DFT results

1. half-Heusler lithium zinc phosphide: HSE calculated smallest direct band-gap energy Eg,dir 2.65 eV
2. Ag₃Ni₄ScO₁₂ (No. 204): r²SCAN volume 10 Å³ per atom
3. Ti₅NbC₅ (No. 12): r²SCAN bulk modulus B 235 GPa
4. MnP-type MoAs (Pnma): the RPA on a reaction (on r²SCAN's orbitals) energy released on reaction with solid S (RPA) 1.31 eV per S atom
5. Sr₄Nb₅O₁₅ (No. 12), (201̄)-oriented surface: r²SCAN WF 3.2 eV
6. K₂Mo₂O₇ (potassium dimolybdate) (No. 2): r²SCAN+U bulk modulus B 32 GPa
7. Bi₂O₂(SO₃) (No. 1): HSE calculated bandgap energy 3.2 eV
8. Ca4MgO5 (C2/m): r²SCAN shear modulus 83 GPa, Young modulus 203 GPa
9. ZrCo₂Si₂ (No. 139): r²SCAN formation energy -0.7 eV/atom
10. Fe (iron) (No. 217), double counting: fixed, bands: r2scan, kelvin: 600: r²SCAN+DMFT at 600 K with a fixed double counting, paramagnetic DMFT spectral gap in the paramagnetic state 0.0 eV, max. long-lived local moment mz (DMFT, PM phase) 2.33 μB, largest instantaneous local magnetic moment along one axis from DMFT 2.68 μB; vs lab value: Fe (Im-3m): band gap 0 eV (a metal, no gap)
11. Mn2Sn3O8 (P63mc): HSE calculated bandgap energy 1.9 eV
12. Zn₃O(SO₄)₂ (zinc oxysulfate) (No. 11): r²SCAN formation energy -1.6 eV/atom; vs lab value: Zn3O(SO4)2 (phase not stated): formation enthalpy -2320.4 kJ/mol, or -1.7178 eV/atom (298 K)
13. calcite-type aluminum orthoborate: AFQMC on the volume (with the RPA's size correction and r²SCAN's curve) bulk modulus from auxiliary-field quantum Monte Carlo 217 GPa, equilibrium volume V0 from auxiliary-field QMC 7.94 Å³ per atom; vs lab value: bulk modulus 207.2 GPa (synchrotron powder XRD in a diamond anvil cell at room temperature), volume 7.91 Å³/atom (diffraction)
14. orthorhombic CsMgH₃: r²SCAN shear modulus 16 GPa, Young modulus 39 GPa
15. RbCaBr₃ (rubidium calcium bromide) (No. 62): HSE calculated bandgap energy 5.6 eV
16. CdGaAlSe₄ (No. 82): r²SCAN+rVV10 ρ_calc 4.89 g/cm³, energy relative to the most stable decomposition products 1 meV/atom, atomization energy per atom 3.55 eV/atom
17. RaHfO3 (Pm-3m), (110) surface: r²SCAN γ_surf 1.5 J m⁻²
18. Sr₂Fe₂Si₂C (No. 12): r²SCAN+DMFT at 600 K with a fixed double counting DMFT magnetic-ion character of the band-edge states (lesser of the two edge values, 0 if there is no gap or a broad band defines it) 0.00 %, DMFT lasting moment m averaged over the Fe sites 0.15 μB
19. La₃Ta₂N₆ (No. 139), (103)-oriented surface: r²SCAN γ_surf 1.5 J m⁻²
20. Mo2O3 (R-3c): r²SCAN volume 10 Å³ per atom
21. CeFeCo (No. 74): r²SCAN net magnetization 0.7 μB/atom
22. CaFe₂Si₂ (No. 139): r²SCAN volume 16 Å³ per atom
23. BaTe₂O₆ (No. 63): r²SCAN volume 15 Å³ per atom
24. RbSrBO₃ (No. 194): HSE calculated bandgap energy 4.8 eV